DFT results

When WGeSi$_2$O$_8$ [C2/m] is calculated with DFT (PBEsol), the V/N is 9.2 Å^3/atom.

We ran DFT (PBE) on a sheet of In2TaNbP4Cl4 and found that its formation energy per atom is -0.49 eV/atom.

When AuInClBr [Amm2] (at the lattice parameters of AgInClBr) is calculated with rev-vdW-DF2, the avg. NN distance r$_{NN}$ is 2.901 angstrom and the average distance from the Au site to its 5 nearest neighbors is 2.838 angstrom.

When Ba$_2$ZrTiO$_6$ [P4/mmm] (uniaxial strain ε = +2% along [001]) is calculated with rigid-ion Morse (force field), the strain energy is 3.996 meV atom⁻¹ and the uniaxial stress (tension positive) is 4.495 GPa.

When RbCdF$_3$ [Pm-3m] (at the lattice parameters of RbZnF$_3$) is calculated with vdW-DF, the lowest Γ-point phonon frequency excluding acoustic modes (imaginary reported as negative) is -64.63 1/cm.

We ran BLYP on ScPb$_2$NbO$_6$ [Amm2] and found that its calculated minimum direct energy gap is 2.886 eV. In the lab, ScPb2NbO6 (alloy, Pm-3m) shows a band gap of 3.2 eV (optical absorption edge).

When La$_3$Al [Pm-3m] (at the lattice parameters of La$_3$Sn) is calculated with PET-OMat-S (machine-learned potential), the isotropic aggregate V$_P$ is 3.017 km/s, the aggregate shear-wave velocity V$_S$ is 1.665 km/s and the Debye temperature from elastic constants is 173.9 K. Experimentally, unstrained La3Al (Pm-3m) has a Debye temperature of 160 K (single crystal, calorimetric, T^3 term of the low-temperature heat capacity in 5 T).

When InGa2AlO6 [R3] is calculated with DFT (PBE), the electron band mass is 0.23 m_e.